In experiments on unstrained Ir3V (Pm-3m), the volume is 13.83 Å³/atom (diffraction). Calculations on Ir3V in Pm-3m, No. 221 (+1.5% strain applied along the [001] axis) with r²SCAN yield a volume of 13.9 Å³/atom. With PET-MAD-S 1.6 (machine-learned potential), we obtain for ScCaSeS in R3m, No. 160 a volume of 21.4 Å³/atom. Calculations on PdPtHf4 in P4/mmm, No. 123 (+2.4% strain applied along the [001] axis) with rev-vdW-DF2 yield a volume of 19.4 Å³/atom. Calculations on ordered Sc0.5In0.5N in P3m1, No. 156 with DFT-LDA yield a volume of 14.3 Å³/atom. With r²SCAN, we obtain for Au3Nb in Pmmn, No. 59 a volume of 17.4 Å³/atom. In experiments on IrW (Pmma), the volume is 14.78 Å³/atom (diffraction). With r²SCAN+rVV10, we obtain for B19 IrW in Pmma, No. 51 a volume of 14.9 Å³/atom. With SevenNet-0+D3(BJ) (machine-learned potential), we obtain for wurtzite MgSe in P63mc, No. 186 (+0.75% strain applied along the [11-20] axis) a volume of 26.0 Å³/atom. With r²SCAN, we obtain for Au2KPSe4 in I222, No. 23 (P = 1.5 GPa) a volume of 26.5 Å³/atom. In experiments on SnZnCu2S4 (I-4), the volume is 20.02 Å³/atom (293 K, diffraction). Calculations on SnZnCu2S4 in P-42c, No. 112 with PET-OMat-S (machine-learned potential) yield a volume of 20.3 Å³/atom. Measurements on RuV (Pm-3m) find a volume of 13.37 Å³/atom (diffraction). With r²SCAN, we obtain for RuV in P4/nmm, No. 129 a volume of 13.4 Å³/atom. With r²SCAN+rVV10, we obtain for CrSe2 in Cmcm, No. 63 a volume of 20.3 Å³/atom. With PET-MAD-S 1.6 (machine-learned potential), we obtain for BaAsF in Cmcm, No. 63 a volume of 23.9 Å³/atom.